DFT results

indium gallium aluminum phosphide (InGaAlP3) (P3m1, No. 156)
functional: PET-OMAD-S (machine-learned potential)
ΔEf: -0.4 eV atom⁻¹

wurtzite InAs
functional: PBE
ρ: 5.314 g/cc
nearest-neighbor distance averaged over all atoms: 2.678 angstrom
a: 4.368 angstrom
length of lattice vector c: 7.175 angstrom
shortest interatomic distance involving In: 2.678 angstrom
expt.: a = 4.274 Å (wurtzite); InAs (F-43m): density = 5.66 g/cm³ (given as specific gravity)

ordered Sr0.5Ca0.5ZrO3 (P4/mmm, No. 123)
functional: SevenNet-0+D3(BJ) (machine-learned potential)
mean atomic volume: 14 A^3/atom

Ti3GeO4 (Imm2, No. 44)
functional: PBEsol
mean density of states in a window of roughly ±0.2 eV centred on EF: 0.443 states/eV per atom

Si2CGe (P3m1, No. 156), -1% biaxial strain in the (10-10) plane
functional: LDA
mean atomic volume: 14 A^3/atom

Ta3SbO10 (Pm, No. 6), +1.5% uniaxial strain along [010]
functional: PBE
remark: doubtful
harmonic average of the effective mass of holes over crystal directions: 2.261 m_0

titanium oxide (TiO2) (P3121, No. 152)
functional: PBEsol
relative energy (rutile phase = 0): 153.0 meV atom⁻¹

Sc2FeAlO6 (Fm-3m)
functional: PET-OMat-S (machine-learned potential)
mean atomic volume: 10 A^3/atom

ordered Si3.5Ge1.5C2 (Cm, No. 8), +3% uniaxial strain along [001]
functional: vdW-DF-cx
mean density of states in a window of roughly ±0.4 eV centred on EF: 0.141 states/eV per atom

L10 NiFe (P4/mmm, No. 123), started as Cmmm
functional: MACE-MPA-0 (machine-learned potential)
E − E(P4mm): -17.34 meV atom⁻¹

CdHgZnTe3 (Imm2), -3% biaxial strain in the (001) plane
functional: CHGNet 0.3.0 (machine-learned potential)
E_strained − E_unstrained: 1.793 meV atom⁻¹
half-trace of the in-plane stress tensor (compression negative): -0.279 GPa

GeSe, nanosheet
functional: rSCAN
remark: doubtful: it relaxed to a cell whose proportions differ from the given one's by over 8%
ionization potential (IP): 5.2 eV

gallium aluminum arsenide (Ga2AlAs3) (P3m1, No. 156)
functional: r2SCAN
average electron effective mass: 0.11 m_0

lithium gallium oxide (LiGaO2) (Cmmm, No. 65)
functional: PBEsol+D3(BJ)
calculated band gap: 2.7 eV
expt.: LiGaO2 (orthorhombic, Pna21): band gap = 5.6 eV

ordered YBiSe1.5Te1.5 (Cm, No. 8), -4.5% biaxial strain in the (100) plane
functional: r2SCAN+D3(BJ)
mean atomic volume: 30 A^3/atom

4H-Ge (P63/mmc), +0.75% biaxial strain in the (0001) plane
functional: GFN1-xTB (tight binding)
remark: without LO-TO splitting
highest phonon wavenumber at q = 0 (without LO–TO splitting): 223 1/cm
expt.: unstrained Ge (Fd-3m): highest zone-centre phonon = 301 cm⁻¹ (Raman spectroscopy)

CoPtAl2 (Pmc21)
functional: PET-OMat-S (machine-learned potential)
mean atomic volume: 14 A^3/atom

α-SrMnO3 (P63/mmc, No. 194)
functional: CHGNet 0.3.0 (machine-learned potential)
remark: not the ground state
mean atomic volume: 12 A^3/atom
expt.: volume = 11.64 Å³/atom (diffraction)

cadmium thiogallate (CdGa2S4), +1.5% uniaxial strain along [100]
functional: HSE06@PBE
calculated lowest direct bandgap: 3.134 eV
expt.: unstrained CdGa2S4 (I-4): smallest direct gap = 3.44 eV (optical absorption)

ordered Mg0.6Zn0.4O (R-3m, No. 166)
functional: rigid-ion Morse (force field)
mean atomic volume: 9 A^3/atom

titanium tin platinum sulfide (TiSnPt2S8) (C2/m, No. 12)
functional: PW91
harmonic average of the effective mass of holes over crystal directions: 0.872 m_0

paraelectric LiNbO3, at 2.5 GPa
functional: HSE06@PBE
calculated lowest direct bandgap: 4.643 eV
expt.: LiNbO3 (R3c) at ambient pressure: smallest direct gap = 4.3 eV (single crystal, 298 K, direct transition)

Ti3C2 (R3m)
functional: LAK
mean atomic volume: 12 A^3/atom

ordered Ga0.5In0.5Sb (P3m1, No. 156)
functional: revPBE
remark: without LO-TO splitting
highest phonon wavenumber at q = 0 (without LO–TO splitting): 196 1/cm